orthorhombic RuTeSe [Pca2₁] by hybrid DFT (HSE06) → computed least direct gap 1.11 eV
orthorhombic BaAl₂(CN₂)₄ [P2₁2₁2] by hybrid DFT (HSE06) → computed least direct gap 3.81 eV
orthorhombic KAgS [Cmcm] by r2SCANh → computed least direct gap 3.47 eV, computed band gap with spin-orbit coupling 3.05 eV, density 3.71 g/cm³, energy above competing phases 11 meV/atom
Ca3Al2Ge3O12 [Ia-3d] by hybrid DFT (HSE06) → computed least direct gap 5.68 eV [observed: optical gap 6.0 eV (garnet, approximate, absorption edge near 210 nm, diffuse reflectance)]
rhombohedral GeSe by hybrid DFT (HSE06) → computed least direct gap 0.69 eV [observed: GeSe (Pnma): smallest direct gap 1.15 eV (single crystal, room-temperature absorption)]
monoclinic Cu₂GeO₃ [Cm], without spin polarization by hybrid DFT (HSE06) → computed least direct gap 1.88 eV, density 6.24 g/cm³
AgMgHgAlO4 [P2/m] by hybrid DFT (HSE06) → computed least direct gap 2.64 eV, computed band gap with spin-orbit coupling 2.19 eV
orthorhombic KAuO₂ [Pmmm] by hybrid DFT (HSE06) → computed least direct gap 3.40 eV
cubic BaF₂ by hybrid DFT (HSE06) → computed least direct gap 8.87 eV [observed: smallest direct gap 11.0 eV (far-UV reflectance)]
tetragonal RbTlHg₂Cl₆ [P4/mmm] by HSEsol → computed least direct gap 3.98 eV, computed band gap with spin-orbit coupling 2.80 eV, density 5.57 g/cm³, energy above competing phases 12 meV/atom
ZnInAlGeSb4 [I-4] by hybrid DFT (HSE06) → computed least direct gap 0.68 eV, density 5.25 g/cm³, energy above competing phases 24 meV/atom
RaNiO3 [P63/mmc] by hybrid DFT (HSE06) → computed least direct gap 0.80 eV
triclinic KNa₃Ta₄Si₈O₂₈ [P1] by hybrid DFT (HSE06) → computed least direct gap 6.00 eV, computed band gap with spin-orbit coupling 5.91 eV
cubic ZrTi₂N₄ [Fd-3m] by r2SCANh → computed least direct gap 1.47 eV, density 4.97 g/cm³, energy above competing phases 103 meV/atom
tetragonal ZnSiAs₂ [P-4m2] by hybrid DFT (HSE06) → computed least direct gap 1.00 eV [observed: ZnSiAs2 (I-42d): smallest direct gap 2.12 eV (300 K, reflectance spectra)]
CsMn2FeO6 [C2/m] by r2SCAN+U → computed least direct gap 2.62 eV